Ta₃Nb₅N₈ in Imm2, orthorhombic, uniaxial strain ε = -2.4% along [001] by PET-OMAD-S (machine-learned potential) -> V/N 10 Å^3/atom
InAuO in Cmme, orthorhombic, 9 GPa by SCAN -> V/N 17 Å^3/atom
NbSe2 in P63/mmc, at 1 GPa by GFN1-xTB (tight binding) -> V/N 17 Å^3/atom; vs measured: NbSe2 (P63/mmc) at ambient pressure: volume 21.44 Å³/atom (diffraction)
lithium chloride in P6₃mc, hexagonal by MS2 -> V/N 20 Å^3/atom; vs measured: LiCl (Fm-3m): volume 17.00 Å³/atom (diffraction)